LDA run on theophrastite (H2NiO2), relaxed from C2/m (remark: doubtful: it includes the strain energy of another functional's geometry) finished: energy relative to the P-3m1 phase = -0.02 meV/atom
PW91 run on MgCuRbF4 in P4/mmm, no. 123 finished: calculated bandgap energy = 0.0 eV
PBEsol run on Ti3SrBa2O9 in Cmmm, no. 65, [100] axis strained uniaxially by -1.6% finished: calculated bandgap energy = 1.7 eV
HSE06 run on GaP finished: calculated bandgap energy = 2.3 eV [measured: band gap = 2.27 eV (zincblende, 300 K, indirect)]
MACE-MPA-0 (machine-learned potential) run on LaLuO3 in R-3c finished: atomic volume = 15 Å³/atom
PET-MAD-S 1.6+D3(BJ) (machine-learned potential) run on Sb2S3 in R-3m, no. 166 finished: incompressibility = 41 GPa [measured: Sb2S3 (Pnma): bulk modulus = 27.2 GPa (300 K, synchrotron powder XRD)]
PBE+D3(BJ) run on PdS2 in Pbca, no. 61, under biaxial strain of -0.8% in the (001) plane finished: total energy per atom referenced to zero strain = 1.260 meV/atom, avg. in-plane stress (+ = tension) = -1.452 GPa
PBEsol run on B1 PbS, [001] axis strained uniaxially by +1.2% (remark: without LO-TO splitting) finished: maximum zone-center phonon frequency (no LO-TO splitting) = 79 cm-1 [measured: unstrained PbS (Fm-3m): highest zone-centre phonon = 65 cm⁻¹ (at 300 K)]
vdW-DF-C09 run on Sr2TiSnO6 in P4/mmm (remark: doubtful) finished: harmonic mean of the directional hole effective masses = 1.253 m_e
r2SCAN run on PdSe2 in Pa-3, at 3 GPa finished: electronic density of states near the Fermi level (within about 0.4 eV) = 0.541 states/eV per atom
PBE run on ordered CoHg0.5Cd0.5 in Fm-3m, no. 225 (remark: not the ground state) finished: crystal density = 11.45 g cm⁻³, average distance from each atom to its closest neighbor = 2.727 Å, lattice parameter along the a axis = 6.298 Å, mean bond length between the Co site and its 8 nearest neighbours = 2.727 Å
PBE run on Mn2CoFe in Fm-3m, no. 225 finished: magnetic moment = 1.7 μ_B/atom
PBE0@PBE run on MgNaSb in P4/nmm, no. 129, under biaxial strain of -2.4% in the (001) plane finished: calculated minimum direct energy gap = 2.369 eV
PBEsol run on rutile HfO2 finished: energy relative to the P21/c phase = 56.45 meV/atom
PET-MAD-S 1.6+D3(BJ) (machine-learned potential) run on Bi3Al2In in I-4m2, no. 119 finished: polycrystalline shear modulus in the Voigt-Reuss-Hill approximation = 22.39 GPa, VRH-averaged elastic modulus E = 57.41 GPa, elastic modulus C11 = 79.26 GPa, elastic modulus C12 = 19.15 GPa, elastic modulus C13 = 33.96 GPa, elastic modulus C33 = 62.74 GPa
LDA run on Co3La2 in Cmce, no. 64, [001] axis strained uniaxially by +2.4% finished: electronic density of states near the Fermi level (within about 0.2 eV) = 0.969 states/eV per atom, electron spin polarization in an energy window around E_F = -31.06 %, max. atomic spin moment m_s = 0.887 Bohr magnetons [measured: unstrained Co3La2 (Cmce): ordered moment = 0.35 μB (powder, for Co, neutron diffraction)]
r2SCAN run on NbSiC2 in P63mc finished: DOS(E_F) = 0.393 states/eV per atom, polycrystalline shear modulus in the Voigt-Reuss-Hill approximation = 102.1 GPa, VRH-averaged elastic modulus E = 261.9 GPa, elastic modulus C11 = 383.4 GPa, elastic modulus C12 = 116.1 GPa, elastic modulus C13 = 118.3 GPa
HSE06@PBE run on WTeO6 in R-3, +3% biaxial strain in the (0001) plane, other dimensions held finished: calculated bandgap energy = 2.8 eV
r2SCAN run on Hg2NaAlAs2 in Ibam finished: formation energy from the elements = -0.2 eV/atom
LDA run on Al2NAs in Pmn21, no. 31, [100] axis strained uniaxially by -1% finished: d_max from Al to its first coordination shell = 1.963 Å, mean strain normal to the load axis = 0.275 %
LDA run on Ge2P2Te, 2D sheet, -1.2% equibiaxial in-plane strain finished: electronic density of states near the Fermi level (within about 0.2 eV) = 0.352 states/eV per atom, total energy per atom referenced to zero strain = 3.409 meV/atom, avg. in-plane σ_2D (tension > 0) = -2.174 N/m
PET-MAD-S 1.6 (machine-learned potential) run on CdZnSe2 in R3m finished: incompressibility = 53 GPa
PBEsol run on Cd2STe in Cm finished: mean bond length between the Cd site and its 6 nearest neighbours = 2.907 Å
PBEsol run on ordered Ba0.5Sr0.5HfO3 in Fm-3m, no. 225 finished: calculated bandgap energy = 3.5 eV
PBE+U run on AgCoSnO4 in Imma finished: atomic volume = 12 Å³/atom
PBE run on ordered Sc0.875In0.125N in C2/m, no. 12 finished: lattice parameter along the a axis = 10.17 Å, b = 4.539 Å, cell length c = 9.087 Å, crystal density = 4.793 g cm⁻³, average distance from each atom to its closest neighbor = 2.234 Å, lattice angle β of the conventional cell = 116.5 °
PBEsol run on TaNbSb2 in Imm2 (remark: without LO-TO splitting) finished: maximum zone-center phonon frequency (no LO-TO splitting) = 238 cm-1
GFN1-xTB (tight binding) run on NbW3S8 in Pmm2 finished: atomic volume = 17 Å³/atom
LAK run on Sn2PbBaSe6 in P4/mmm, no. 123 finished: electronic density of states near the Fermi level (within about 0.2 eV) = 0.339 states/eV per atom
MACE-MPA-0 (machine-learned potential) run on ordered Mg0.75Zn0.25O in Imm2, no. 44, [100] axis strained uniaxially by +2% finished: atomic volume = 11 Å³/atom
r2SCAN run on ordered Sn0.0625Si0.25Ge0.6875 in Pm, no. 6, under biaxial strain of +1% in the (010) plane finished: total energy per atom referenced to zero strain = 2.269 meV/atom, avg. in-plane stress (+ = tension) = 1.746 GPa
PBEsol run on NiY6I10 in P-1, no. 2, [001] axis strained uniaxially by +0.75% finished: total energy per atom referenced to zero strain = 0.256 meV/atom, σ (uniaxial, tension positive) = 0.322 GPa